Calculated properties

SOGGA gives KBaAs (F-43m) (remark: doubtful) an average high-frequency dielectric constant of 6.405 and a direction-averaged n(0) of 2.531. TM gives Sc4PtCo2Ga (#166) (remark: doubtful: it includes the strain energy of another functional's geometry) a ΔH_f of -0.62 eV/atom. LDA gives C2H2BClF3N (#2) (at 1.5 GPa) (remark: doubtful) an electron effective mass m* of 6.09 m0. GGA-PBEsol gives K2In2S3Te (#5) (remark: without LO-TO splitting) a top zone-centre optical mode of 333 1/cm. HSE predicts that LaMoN3 (P21/m) (+1% biaxial strain in the (001) plane) has a cell volume per atom of 16.8 Å³/atom. r²SCAN predicts that Cd3Zn5Se4Te4 (#160) (-0.75% uniaxial deformation along [0001]) has a mean transverse strain ε_trans of 0.209 %. GGA-PBEsol predicts that beta-CuGaO2 (biaxially strained by -2.4% in the (010) plane) has an E_strained − E_unstrained of 5.661 meV atom⁻¹ and a mean in-plane stress (negative in compression) of -3.026 GPa. r²SCAN gives RhFeNi2O6 (#146) (R3 site ordering, fraction of unlike pairs = 100%) a cell volume per atom of 9.7 Å³/atom. When Ni3Sb (Pmmn) at ambient pressure is measured, the volume is 13.02 Å³/atom (diffraction). PET-OMat-S (machine-learned potential) predicts that Ni3Sb (#194) (at 15 GPa) has a cell volume per atom of 11.9 Å³/atom. r²SCAN predicts that Sc4InAl2N7 (#166) (at 3 GPa) has a volume change of -1.308 %. In the lab, BaTiO3 (P4mm) shows an electron mass of 6.5 m_e (n-type). r²SCAN predicts that BaTiO3 (Amm2) (+5.4% shear strain between [001] and [010]) (remark: doubtful) has an electron effective mass m* of 0.68 m0. HSE predicts that MgHF (Ima2) has a ΔH_f of -1.94 eV/atom. HSE gives Pt2CuAl4 (#166) (remark: doubtful: it includes the strain energy of another functional's geometry) a ΔH_f of -0.90 eV/atom. HSE predicts that CaLaFe4Pb4 (#123) has a cell volume per atom of 24.5 Å³/atom. GGA-PBEsol predicts that Hf6Co4Cu5Au (Amm2) (-2.4% uniaxial strain along [001]) has a mean density of states in a window of roughly ±0.4 eV centred on E_F of 0.750 states/eV per atom, an E_strained − E_unstrained of 3.901 meV atom⁻¹ and a tension-positive uniaxial stress of -3.394 GPa. vdW-DF-cx predicts that IrGe4 (#152) (biaxially strained by -4.5% in the (0001) plane) has a mean density of states in a window of roughly ±0.4 eV centred on E_F of 0.248 states/eV per atom.